formula & symmetry & system & functional & remark & result & measured \\
\hline
Rb$_{2}$MgAuAs & Cmcm & - & DFT-r2SCAN & - & D$_{calc}$ 4.91 g/cm3; decomposition energy ΔE$_{d}$ (compound minus competing phases) 10 meV per atom; energy of cohesion 2.51 eV per atom & - \\
MgWN$_{2}$ & R3m & - & DFT-r2SCAN & - & B$_{0}$ 274 GPa & - \\
Ni$_{20}$Pt$_{9}$ & P-3 & - & DFT-r2SCAN & the magnetic order is undecided & magnetic moment per atom 0.59 μB/atom & - \\
X1-Ho$_{2}$SiO$_{5}$ & - & - & DFT-r2SCAN & - & G-modulus 64 GPa; Young modulus 169 GPa & - \\
Zn5Ga16Sn3SbAs23 & P1 & - & DFT-r2SCAN & - & volume 23.5 Å³ per atom & - \\
Cs$_{4}$BeGa$_{3}$Ti$_{3}$O$_{12}$(AsO$_{4}$) & P1 & - & DFT-r2SCAN & - & G-modulus 17 GPa; Young modulus 45 GPa & - \\
Lu$_{4}$Ir$_{2}$N & Fd-3m & - & DFT-r2SCAN & - & volume 18.4 Å³ per atom & - \\
Ta4Rh7Pt9 & P4/mmm & - & DFT-r2SCAN & - & ΔH$_{f}$ -0.59 eV per atom & - \\
zinc-blende CdTe & F-43m & - & r²SCAN+rVV10 & - & D$_{calc}$ 5.75 g/cm3; decomposition energy ΔE$_{d}$ (compound minus competing phases) -287 meV per atom; energy of cohesion 2.43 eV per atom & density 5.85 g/cm³ (cubic), cohesive energy 2.08 eV per atom (zincblende) \\
Ba$_{12}$Ru$_{3}$O$_{17}$ & Immm & - & DFT-r2SCAN & - & B$_{0}$ 94 GPa & - \\
Ba$_{2}$Ti$_{3}$VAs$_{4}$O$_{2}$ & Cmmm & - & DFT-r2SCAN & - & computed bandgap 0.00 eV & - \\
Bi$_{2}$Zn$_{3}$S$_{6}$ & I-43m & - & r²SCAN+rVV10 & - & ΔH$_{f}$ -0.66 eV per atom & - \\
AlF$_{3}$ & P2$_{1}$/m & - & DFT-r2SCAN & - & B$_{0}$ 45 GPa & AlF3 (R-3c): bulk modulus 53.06 GPa (powder, 295 K, diamond-anvil X-ray diffraction) \\
Tm$_{2}$OS$_{2}$ & P2$_{1}$/c & - & r²SCAN+rVV10 & 4f moments left out & magnetic moment per atom 0.00 μB/atom & - \\
Y$_{4}$SiTe$_{3}$(201) surface & Cmmm & - & DFT-r2SCAN & - & r2SCAN E$_{ads}$(NH$_{3}$, molecular) -1.04 eV & - \\
YZrAsS & R3m & - & DFT-PBEsol & - & magnetic moment per atom 0.00 μB/atom & - \\
Li$_{2}$ThN$_{2}$ & P-3m1 & neutral N vacancy & r²SCAN+D4 & - & vacancy-induced change in total magnetic moment 1 μ_B & - \\
Ca$_{2}$Pt(OH)$_{2}$S$_{2}$ & C2/m & - & DFT-r2SCAN & - & B$_{0}$ 46 GPa & - \\
Mg$_{2}$Hg$_{8}$SeS$_{9}$ & P-4m2 & - & r²SCAN+rVV10 & - & magnetic moment per atom 0.00 μB/atom & - \\
Y$_{3}$InS(102) surface & Pnma & - & r²SCAN+rVV10 & - & workfunction 3.68 eV & - \\
GeP$_{2}$S$_{6}$ & R3 & - & r²SCAN+rVV10 & - & G-modulus 19 GPa; Young modulus 47 GPa & - \\
Sr$_{9}$Bi$_{2}$Te$_{6}$ & P-1 & - & r²SCAN+rVV10 & - & D$_{calc}$ 4.99 g/cm3; decomposition energy ΔE$_{d}$ (compound minus competing phases) 41 meV per atom; energy of cohesion 3.95 eV per atom & - \\
Sc$_{3}$Zr$_{2}$Sn$_{3}$ & P6$_{3}$/mcm & - & DFT-r2SCAN & - & magnetic moment per atom 0.00 μB/atom & - \\
La$_{5}$Ta$_{2}$O$_{12}$ & C2/m & - & DFT-r2SCAN & - & largest atomic magnetic moment 0.16 μ_B; μ$_{0M}$ 0.00 T; FM stabilisation energy against the most favourable competing order -9 meV per magnetic atom & - \\
Pb2AcBr2F5 & P63/mmc & - & r²SCAN+rVV10 & - & B$_{0}$ 35 GPa & - \\
MoNb₂CN₂ & No. 187 & - & DFT-r2SCAN & - & D$_{calc}$ 8.32 g/cm3; decomposition energy ΔE$_{d}$ (compound minus competing phases) 34 meV per atom; energy of cohesion 6.86 eV per atom; density of states at the Fermi energy 0.14 per eV per atom & - \\
Zr$_{3}$Co & Pnma & - & BEEF-vdW & - & D$_{calc}$ 6.83 g/cm3; decomposition energy ΔE$_{d}$ (compound minus competing phases) 26 meV per atom; density of states at the Fermi energy 1.51 per eV per atom & Zr3Co (PuBr3 (BRe3) type, Cmcm): density 7.07 g/cm³ \\
PbBe2(PO4)2 & P21/c & - & DFT-r2SCAN & - & G-modulus 43 GPa; Young modulus 109 GPa & - \\
Zn$_{3}$SeS$_{2}$ & Imm2 & start: r²SCAN & G₀W₀@r²SCAN & - & G0W0-corrected r2SCAN minimum direct band gap 3.27 eV; r2SCAN-based G0W0 direct–fundamental gap difference 0.00 eV & - \\
IrSiPo(100) surface & P2$_{1}$/c & - & DFT-r2SCAN & - & valence band maximum below the vacuum level 4.89 eV & - \\
HfO$_{2}$ & R-3 & He interstitial & SCAN & in a cell of 18 atoms & binding energy of a single interstitial He atom -0.43 eV; relaxation volume of one He interstitial 3.6 Å^3 & - \\
pyrite-type IrO$_{2}$(211) surface & - & - & DFT-r2SCAN & - & surface energy 2.14 J/m² & - \\